First-principles data

crystal; symmetry; system; experiment; theory; remark; result
orthorhombic MnZn2; Pmn21; -; -; r²SCAN; -; magnetic moment 0.00 μ_B/atom
Co5AgCu; I4mm; -; -; GGA-PBEsol; -; magnetic moment 1.16 μ_B/atom
orthorhombic Al5Mn3; Cmmm; -1.5% biaxial strain in the (001) plane; -; GGA-PBEsol; -; "DOS near E_F (about ±0.4 eV) 0.555 states/eV per atom; maximum spin magnetic moment on a single atom 2.225 μB; energy relative to the unstrained structure 4.121 meV atom⁻¹; direction-averaged in-plane stress σ_ip (positive for tension) -3.218 GPa"
cubic Cs3FS; Pm-3m; -; -; evGW@r2SCAN; -; k (589 nm) 0.000
SnMnO4; P21/c; -; -; r²SCAN; -; "density ρ 6.183 g cm⁻³; mean nearest-neighbour (NN) spacing 1.916 Å; lattice parameter a 5.450 Å; lattice parameter b 4.613 Å; cell parameter along the c axis 5.469 Å; interaxial angle β in the conventional cell 111.8 °"
triclinic As6CdPb4Sb2Zn3; P1; on the lattice of Zn3CdSn4As6Sb2; -; r²SCAN; -; "mean nearest-neighbour (NN) spacing 2.523 Å; mean bond length between the Pb site and its 4 nearest neighbours 2.735 Å"
VBr2I; Ama2; spins up-up-down-down; -; LDA; -; magnetic moment 0.00 μ_B/atom
Zr8Rh2FeNi; P4212; -1.5% biaxial strain in the (001) plane; -; SG4; -; DOS near E_F (about ±0.4 eV) 1.139 states/eV per atom
tetragonal Ga2In; I4/mmm; +2% biaxial strain in the (001) plane; -; GGA-PBEsol; -; calculated VBM–CBM gap 0.00 eV
monoclinic HgMg2Se2Te; Cm; -; -; HSE; doubtful: it includes the strain energy of another functional's geometry; E_f -0.93 eV atom⁻¹
tetragonal BCr; I41/amd; at 10 GPa; BCr (orthorhombic, Bf type, Cmcm) at ambient pressure: band gap 0 eV (metallic, no gap); HSE; -; calculated VBM–CBM gap 0.00 eV
monoclinic C2LiO2; C2/m; -; -; GGA-PBEsol; -; θ_D from the mean sound velocity 426.0 K
MnFe3PtNi; Pm; -; -; LDA; -; magnetic moment 1.35 μ_B/atom
cotunnite (Cl2Pb); Pnma; -; -; LDA; -; hole conductivity effective mass (directional harmonic mean) 2.085 m0
chalcopyrite As2SnZn; -; -0.75% biaxial strain in the (001) plane; unstrained As2SnZn (I-42d): volume 25.04 Å³/atom (diffraction); PET-OMat-S (machine-learned potential); -; V/N 26.1 A^3/atom
orthorhombic Ni4RuSi5; Cmmm; -; -; GGA-PBEsol; -; DOS near E_F (about ±0.2 eV) 0.347 states/eV per atom